[CAM-B3LYP] Hf2 S3 Se1 (Cm): computed band gap = 4.53 eV
[HLE17] Ag4SF2 (I4/mmm): computed band gap = 1.70 eV
[r²SCAN] Ga3 Sb1 Se4 Te2 (Cm), uniaxial [100] strain of +0.8%: longest Ga–neighbour distance in the first coordination sphere = 2.673 Å, mean transverse normal strain = -0.155 %
[DFT-LDA] rhombohedral S (R3̄), at 4 gigapascals: computed band gap = 1.67 eV; vs expt.: S (Fddd) at ambient pressure: band gap = 2.6 eV (300 K)
[SevenNet-l3i5 (machine-learned potential)] Cr1 Pd9 Ta2 (P4/mmm): Hill shear modulus = 58.76 GPa, E_VRH = 157.5 GPa, elastic stiffness coefficient c11 = 228.0 GPa, elastic stiffness coefficient c12 = 130.6 GPa, elastic stiffness coefficient c13 = 133.4 GPa, elastic stiffness coefficient c33 = 228.2 GPa
[r²SCAN] AlGa2N2P (Imm2): computed direct band gap = 0.673 eV
[r²SCAN] Bi2 Ga1 In2 P1 (I4̄m2): volumetric mass density = 6.520 g cm⁻³, mean nearest-neighbor separation = 2.682 Å, a = 4.465 Å, c = 19.12 Å, mean Bi-site bond distance (CN = 4) = 2.805 Å
[SevenNet-0 (machine-learned potential)] HgZnSeTe (P3m1) (remark: without LO-TO splitting): highest Γ-point phonon frequency = 167 cm-1
[HSE] Pb4CdS3Se2 (R3m), +1.5% biaxial strain in the (11-20) plane: c = 52.26 Å, volumetric mass density = 7.453 g cm⁻³, mean nearest-neighbor separation = 2.879 Å, shortest Cd nearest-neighbour distance = 2.775 Å, longest Cd–neighbour distance in the first coordination sphere = 3.272 Å, relative change in the (112̄0) interplanar spacing = -1.563 %
[mBEEF] TiMnRuAl (F-43m), spins up-up-down-down: largest local spin magnetic moment μ_spin = 3.013 μ_B
[r2SCAN+SOC] Ba1 Cu1 Ga2 (Cmcm): heat of formation = -0.41 eV per atom
[PBEsol+SOC] DyCu3B2 (P6/mmm): largest local spin magnetic moment μ_spin = 4.635 μ_B, maximum absolute m_orb over all atomic sites = 2.514 μ_B
[r²SCAN] Ba1 Ir1 K2 O4 (I4̄m2), (001) biaxial strain, ε = +2%: largest local spin magnetic moment μ_spin = 1.672 μ_B, ΔE vs. the undeformed cell = 7.340 meV/atom, mean in-plane normal stress in the tension-positive convention = 3.432 GPa
[r²SCAN] Hf6 Si1 Sn1 (Pm3̄), in the unit cell of Hf₆WSi: incompressibility = 134 GPa
[r²SCAN] Al2 As5 Ga2 In3 P2 (Cm): heat of formation = -0.47 eV per atom
[SCAN] PbSiO4 (F-43m): computed band gap = 1.71 eV
[DFT-LDA] O6 Pb2 Ru1 Ta1 (P4/mmm), at 15 gigapascals: computed band gap = 0.00 eV
[MACE-MPA-0 (machine-learned potential)] Al3 Cu1 P2 S2 (P4̄m2): elastic stiffness coefficient c44 = 45.01 GPa, ν_H = 0.322, polycrystalline P-wave velocity = 6.741 km s⁻¹, aggregate shear-wave velocity V_S = 3.454 km s⁻¹, Debye temperature derived from elastic moduli = 425.4 K
[GGA-PBEsol] Ag1 Ga1 Se2 (P4̄m2): volume = 24.3 Å3/atom; vs expt.: Ag1 Ga1 Se2 (I-42d): volume = 24.42 Å³/atom (diffraction)
[rVV10] C7H5NO5 (P-1), -0.8% biaxial strain in the (100) plane: harmonic mean of the directional hole effective masses = 3.091 m_0, ΔE vs. the undeformed cell = 0.106 meV/atom, mean in-plane normal stress in the tension-positive convention = -0.186 GPa
[GGA-PBEsol] Ge1 Sn2 Te3 (Immm): computed band gap = 0.00 eV
[RS-DDH] F6 In2 Sn1 (C2/m): computed band gap = 3.46 eV
[B3LYP] brannerite CdV₂O₆: computed band gap = 3.79 eV
[PET-OMat-S (machine-learned potential)] Ge2 S1 Se3 Sn2 (Cmmm): incompressibility = 49 GPa
[r²SCAN] Rb2Al2PbSn (P4mm): index of refraction at 589 nm = 4.469, index of refraction at 193 nm = 0.338, extinction coefficient κ (λ = 193 nm) = 1.555
[DFT-LDA] CaZn2O3 (P3m1), at 12 GPa: volume = 11.9 Å3/atom
[rev-vdW-DF2] Cr1 Hf1 N1 (P4/nmm): electronic DOS in a window of about ±0.2 eV centered on the Fermi energy = 0.531 states/eV per atom
[WC] Al6 As5 P1 (R3) (remark: doubtful): electron effective mass = 0.30 m_0
[BEEF-vdW] Ge2 Hf3 Ni3 Si1 (P6̄2m): electronic DOS in a window of about ±0.2 eV centered on the Fermi energy = 0.500 states/eV per atom
[HSE] tetragonal PbBi₂Ta₂O₉, in the unit cell of BaBi₂Ta₂O₉: computed direct band gap = 3.905 eV, median energy of optical transitions = 7.428 eV
[PBEsol+SOC] B2 NiMn, uniaxial [001] strain of +2%: net magnetization = 2.15 μB per atom
[DFT-LDA] WFe2Pt (I-4m2) (remark: without LO-TO splitting): highest Γ-point phonon frequency = 258 cm-1